Simulation summary

Experimentally, YNbO4 (β-fergusonite, C2/c) has a density of 5.57 g/cm³ (calculated from cell). PBE gives YNbO4 (F222) a unit-cell parameter a of 5.689 Å, a unit-cell parameter b of 5.690 Å, a c-axis lattice parameter of 11.07 Å, a density of 4.554 g cm⁻³, an average nearest-neighbor distance ⟨d_NN⟩ of 2.024 Å and an average distance between Nb and its 6 nearest neighbours of 2.012 Å.
r2SCAN predicts that a substitutional phosphorus dopant (P_C) in cubic diamond (carbon) (site fraction 1/32) has a unit-cell parameter a of 3.613 Å, a mean distance between the dopant and its 4 nearest neighbours of 1.716 Å and a relative variation of the volume per atom of 4.806 %.
Measurements on PdGe (Pnma) find a = 5.8, b = 3.5 Å (powder, X-ray diffraction, on the paper's own axes). PBEsol predicts that orthorhombic palladium monogermanide has a unit-cell parameter a of 5.775 Å, a unit-cell parameter b of 3.520 Å, a c-axis lattice parameter of 6.232 Å, a density of 9.387 g cm⁻³, an average nearest-neighbor distance ⟨d_NN⟩ of 2.489 Å and a shortest interatomic contact of 2.489 Å.
PBE gives Cd substituting for In in Sc3In2N5 (C2/m) (1 in 6) a unit-cell parameter a of 10.27 Å, a unit-cell parameter b of 4.588 Å, a c-axis lattice parameter of 7.286 Å, a mean distance between the dopant and its 6 nearest neighbours of 2.395 Å and a relative variation of the volume per atom of 0.329 %.
PBE gives YIn2N3 (No. 71) a unit-cell parameter a of 3.376 Å, a unit-cell parameter b of 4.848 Å, a c-axis lattice parameter of 9.935 Å, a density of 7.364 g cm⁻³, an average nearest-neighbor distance ⟨d_NN⟩ of 2.346 Å and a shortest interatomic contact of 2.327 Å.
PBEsol gives a phosphorus-on-sulfur substitution (P_S) (site 2 of 4) in Mg6S4SeTe (No. 156) (site fraction 1/16) a unit-cell parameter a of 4.102 Å, a c-axis lattice parameter of 20.41 Å, a mean distance between the dopant and its 4 nearest neighbours of 2.443 Å and a relative variation of the volume per atom of 0.301 %.
PBEsol predicts that a sheet of HfZrP2Cl2 has a unit-cell parameter a of 3.688 Å, a unit-cell parameter b of 6.547 Å, an average nearest-neighbor distance ⟨d_NN⟩ of 2.546 Å, a thickness t measured between outermost atomic centres of 2.958 Å and an average distance between Cl and its 3 nearest neighbours of 2.700 Å.
PBE predicts that Zn substituting for Cu in Be2Cu (Fd-3m) (1 in 8) has a unit-cell parameter a of 6.027 Å, a mean distance between the dopant and its 16 nearest neighbours of 2.547 Å and a relative variation of the volume per atom of 1.079 %.
PBE predicts that Fe4Co (No. 87) has a unit-cell parameter a of 6.374 Å, a c-axis lattice parameter of 2.848 Å, a density of 8.102 g cm⁻³, an average nearest-neighbor distance ⟨d_NN⟩ of 2.459 Å and an average distance between Fe and its 8 nearest neighbours of 2.470 Å.
Experiment gives AlSb (F-43m) a = 6.136 Å (sphalerite, 298 K) and a density of 4.18 g/cm³ (solid at its melting point). PBE predicts that zinc blende aluminium antimonide has a unit-cell parameter a of 6.225 Å, a density of 4.096 g cm⁻³, an average nearest-neighbor distance ⟨d_NN⟩ of 2.695 Å and an average distance between Al and its 4 nearest neighbours of 2.695 Å.
PBE predicts that Ru3Rh (No. 187) (biaxially strained by -0.5% in the (0001) plane) has a unit-cell parameter a of 2.709 Å and a c-axis lattice parameter of 8.655 Å.
r²SCAN+D3(BJ) gives InGa5Se6 (No. 8) a unit-cell parameter a of 6.582 Å, a unit-cell parameter b of 11.40 Å, a c-axis lattice parameter of 8.390 Å, a density of 5.122 g cm⁻³, an average nearest-neighbor distance ⟨d_NN⟩ of 2.462 Å and a ∠(a, c) of the conventional cell of 105.1 deg.